According to HSE06, Ge<sub>2</sub>Sn [P4/nmm, tetragonal] has a calculated electronic band gap of 0.0 eV.

According to LDA, TiNi<sub>2</sub> [Fd-3m, cubic] (uniaxially strained by +1.6% along [001], zero transverse strain) has a calculated electronic band gap of 0.0 eV.

According to optPBE-vdW, Ta<sub>7</sub>Mo [Cmmm, orthorhombic] ((010) plane strained biaxially by -2.4%) has a calculated electronic band gap of 0.0 eV.

According to evGW@r2SCAN, SO<sub>3</sub> [P2<sub>1</sub>/c, monoclinic] ((010) plane strained biaxially by +3%) has a calculated electronic band gap of 10.4 eV.

At the HSE06 level, face-centered cubic Ir ((111) plane strained biaxially by -0.8%) shows a calculated electronic band gap of 0.0 eV. As measured, unstrained Ir (Fm-3m) has a band gap of 0 eV (a metal, no gap).

At the HSE06 level, LaAgMo<sub>2</sub>O<sub>8</sub> [I-4, tetragonal] (pressurized to 20 GPa) shows a calculated electronic band gap of 3.2 eV.

At the r2SCAN+SOC level, HfTiSi [Ima2, orthorhombic] shows a calculated electronic band gap of 0.0 eV.

At the GW (G₀W₀@HSE06) level, In<sub>2</sub>GaN<sub>3</sub> [P-3m1, trigonal] (uniaxially strained by +1.5% along [0001], zero transverse strain) shows a calculated electronic band gap of 1.4 eV.

At the r2SCAN+SOC level, Mo<sub>2</sub>Ru<sub>2</sub>CoIrSi<sub>6</sub> [Fmm2, orthorhombic] (shear strain of +3.6% between the [010] and [001] directions) shows a calculated electronic band gap of 0.0 eV.

At the HSE12s level, L12 Mn3Ge [Pm-3m] shows a calculated electronic band gap of 0.0 eV. In experiments on Mn3Ge (phase not stated), the band gap is 0 eV (a metal, no gap).

According to TASK, CaF<sub>2</sub> [Fm-3m, cubic] (uniaxially strained by +2% along [110], zero transverse strain) has a calculated electronic band gap of 10.4 eV. In experiments on unstrained CaF2 (fluorite, Fm-3m), the band gap is 12.2 eV (low temperature).

At the PBEsol level, Pb<sub>2</sub>Ge<sub>3</sub>C [Imm2, orthorhombic] (fixed Sn<sub>2</sub>Ge<sub>3</sub>C cell) shows a calculated electronic band gap of 0.0 eV.

At the HSE06 level, TaAu<sub>4</sub> [C2/m, monoclinic] shows a calculated electronic band gap of 0.0 eV.

According to HSE06, Ba<sub>2</sub>LuAgO<sub>4</sub> [P4/mmm, tetragonal] has a calculated electronic band gap of 3.0 eV.

At the TM level, Ta<sub>4</sub>ZnGeC<sub>2</sub> [P-6m2, hexagonal] shows a calculated electronic band gap of 0.0 eV.

At the vdW-DF-C09 level, tetragonal NbWRu₆Si₄ [#139] shows a calculated electronic band gap of 0.0 eV.

According to r2SCAN+D3(BJ)-ATM, BaCF [C2/m, monoclinic] ((001) plane strained biaxially by +2.4%) has a calculated electronic band gap of 3.5 eV.

At the PBEsol level, Ni<sub>2</sub>CuAl [I4/mmm, tetragonal] shows a calculated electronic band gap of 0.0 eV.

At the mTASK level, GaCl<sub>2</sub>Br [C2/m, monoclinic] (pressurized to 4.5 GPa) shows a calculated electronic band gap of 5.5 eV.

According to HSE06, Li2GeSTe2 [P3m1] has a calculated electronic band gap of 0.0 eV.

At the r²SCAN level, YScZr [P3m1, trigonal] shows a calculated electronic band gap of 0.0 eV.

According to PBEsol, Ag<sub>2</sub>HgZrTe<sub>4</sub> [I-42m, tetragonal] has a calculated electronic band gap of 0.2 eV.

According to HSE06, LiCu2BiS4 [I-42m] (remark: doubtful) has a calculated electronic band gap of 0.3 eV.

According to r²SCAN, SrBe2N2 [I4/mcm] has a calculated electronic band gap of 2.3 eV.

At the TPSSh level, SbTeS [C2/m, monoclinic] shows a calculated electronic band gap of 0.9 eV.

According to LC-ωPBE, LaCu<sub>2</sub>BiO<sub>2</sub>Se<sub>2</sub> [P4mm, tetragonal] ((100) plane strained biaxially by +1%) has a calculated electronic band gap of 5.3 eV.

At the HSE06 level, ordered In<sub>0.4</sub>Al<sub>0.6</sub>As [R-3m, rhombohedral] shows a calculated electronic band gap of 0.0 eV.

At the GW (G₀W₀@r2SCAN) level, Al<sub>2</sub>CS [P-4m2, tetragonal] (pressurized to 6 GPa) shows a calculated electronic band gap of 1.4 eV.

According to PBE0, ScAgSSe [Cm] (-1% biaxial strain in the (010) plane) has a calculated electronic band gap of 2.3 eV.

According to WC, layered perovskite NaLaTiO<sub>4</sub> has a calculated electronic band gap of 2.6 eV.

At the CAM-B3LYP level, CsCa2TaO5 [Immm] shows a calculated electronic band gap of 8.0 eV.

At the BEEF-vdW level, InGa<sub>3</sub>AsBi<sub>3</sub> [Amm2, orthorhombic] shows a calculated electronic band gap of 0.0 eV.